DFT results

We ran r2SCAN meta-GGA on Sn substituting for Sb in CsLi2Sb (Pmmn) (1 in 8) and found that its total spin moment per cell is 1 μB and its largest atomic spin magnetic moment is 0.252 μB. We ran r2SCAN meta-GGA on Al2AsBi(1 1 0) (#122) (6.4 Å film) and found that its E_surf is 0.66 J/m2. When Mg substituting for Pd in PdSe2 (Pa-3) (1 in 8) is calculated with r2SCAN+SOC (remark: doubtful: it includes the strain energy of another functional's geometry), the substitution energy is -1.65 eV. We ran r2SCAN+rVV10 on yttrium incorporated on the tungsten sublattice (6-fold site) in W2La2O9 (#2) (1 in 4) (remark: doubtful: it includes the strain energy of another functional's geometry) and found that its substitution energy is 4.19 eV. We ran r2SCAN meta-GGA on Sn2Si3Ge2C (#6) and found that its heat of formation is 0.32 eV atom⁻¹. We ran TM on Pt3Cr (#194) and found that its magnetic moment per atom is 0.64 Bohr magnetons per atom. As measured, Pt3Cr (Cu3Au type, Pm-3m) has a saturation moment per atom of 0.545 μB (0 K, ordered state). When Hg substituting for Al (site 2 of 6) in YInAl6N8 (Pm) (1 in 12) is calculated with DFT (PBEsol), the total spin moment per cell is 1 μB and the largest atomic spin magnetic moment is 0.223 μB. We ran PBEsol+DMFT on AlGa2CrO6 (#146) and found that its largest long-lived d-shell local moment in the paramagnetic state is 2.940 μB and its maximum equal-time d-shell moment is 3.070 μB. When ZrSrO3 (#15) is calculated with SevenNet-l3i5 (machine-learned potential), the heat of formation is -3.15 eV atom⁻¹. In experiments on ZrSrO3 (Pnma), the formation enthalpy is -3.6634 eV/atom (298 K). We ran r2SCAN meta-GGA on antimony incorporated on the bismuth sublattice in a sheet of BiPd5Se2 (1 in 4) and found that its WF is 4.92 eV. We ran MS-PBEl on WTiB2(0 1 0) (#26) (13.4 Å film) and found that its calculated band gap is 0.00 eV. We ran r2SCAN meta-GGA on RhV (#123) and found that its electronic DOS in a window of about ±0.4 eV centered on the Fermi energy is 1.049 states/eV per atom. We ran BEEF-vdW on niobium incorporated on the tungsten sublattice (site 1 of 2) in ordered W0.8Mo0.2C (#187) (1 in 16) (remark: doubtful: it includes the strain energy of another functional's geometry) and found that its substitution energy is -0.03 eV. When aluminum incorporated on the silicon sublattice in CaSrSiO4 (#11) (1 in 4) is calculated with PBEsol+SOC, the total spin moment per cell is 1 μB, the largest atomic spin magnetic moment is 0.492 μB and the max. abs. orbital moment on a single atom is 0.001 μB. We ran r2SCAN meta-GGA on Pt substituting for Cu (6-fold site) in LaCu7O12 (Im-3) (1 in 14) and found that its substitution energy is -0.54 eV. We ran DFT (PBEsol) on ZrMn2Se4 (#2) and found that its magnetic moment per atom is 1.12 Bohr magnetons per atom. When Al6NiFe5 (#65) is calculated with EAM (force field), the average volume per atom is 13.4 Å^3/atom. When a (11-20) film of Ga4AlN2P3 (about 7 Å thick (on the ordered crystal's own axes), with Sb for the outermost P) is calculated with TM, the electron affinity χ is 3.85 eV. We ran DFT (PBEsol) on Ni2CoMo2Si4 (#164) and found that its heat of formation is -0.22 eV atom⁻¹. We ran optB86b-vdW on In2CuAuTe4 (#82) and found that its heat of formation is -0.17 eV atom⁻¹. When MoPdRh7 (Imm2) is calculated with r2SCAN-L, the electronic DOS in a window of about ±0.4 eV centered on the Fermi energy is 1.024 states/eV per atom. We ran HSE06 hybrid DFT on fluorine incorporated on the oxygen sublattice (site 4 of 8) in Ti4LaCa3O12 (#6) (1 in 24) and found that its electronic DOS in a window of about ±0.4 eV centered on the Fermi energy is 0.214 states/eV per atom. When HfScN(11-20) (#156) (6.4 Å film) is calculated with HISS (remark: doubtful: it includes the strain energy of another functional's geometry), the E_surf is 1.97 J/m2. When Ge substituting for Al in WAlO4 (C2/m) (1 in 6) is calculated with DFT (PBEsol), the calculated occupied-unoccupied gap is 0.000 eV. We ran OFR2 on C substituting for N (site 6 of 8) in Zn3Al2Si3N8 (Pm) (1 in 16) (remark: doubtful: it includes the strain energy of another functional's geometry) and found that its substitution energy is 1.28 eV. We ran vdW-DF3-opt2 on silicon incorporated on the oxygen sublattice in corundum-type Ti2O3 (1 in 24) (remark: doubtful: the average over energy may be far from the value at the Fermi level itself, and can even change the other way) and found that its electronic DOS in a window of about ±0.4 eV centered on the Fermi energy is 0.522 states/eV per atom. When bismuth incorporated on the sulfur sublattice (site 2 of 3) in TiS3 (#11) (1 in 24) is calculated with SCAN+rVV10 (remark: doubtful: the cell isn't fully relaxed), the total spin moment per cell is 1.077 μB and the largest atomic spin magnetic moment is 0.236 μB. We ran r2SCAN+D3(BJ) on a sheet of AsP (P2/m) (1 layer) and found that its calculated direct gap Eg,dir is 2.172 eV. When bulk P0.5As0.5 (alloy, Cmce) is measured, the band gap is 0.26 eV (absorption edge from polarised infrared reflection). We ran rVV10 on a nanosheet of TiZrHf2Se8 (#10) (1 layer) and found that its electron affinity χ is 5.38 eV. We ran HSE06 hybrid DFT on a neutral vacancy on the germanium sublattice in ordered Hf0.5Zr0.5Ge (#166) (52-atom cell, from the pure elements) (remark: doubtful: it includes the strain energy of another functional's geometry) and found that its E_f is 2.59 eV. We ran SG4 on HfSc5N4(1 0 0) (#12) (6.7 Å film) and found that its WF is 2.65 eV. We ran BEEF-vdW on Zn5AuCa6(1 0 0) (#65) (7.7 Å film) and found that its WF is 3.26 eV.